DFT results

crystal  space group  system  functional  calculated band gap [eV]  measured
SnCsBr<sub>2</sub>I  Amm2  -  rSCAN  0.22  SnCsBr2I (alloy, Pm-3m): band gap = 1.65 eV (optical absorption onset)
In<sub>2</sub>Te<sub>5</sub>  I4/m  +1.5% uniaxial strain parallel to [001]  PBEsol0  1.81  -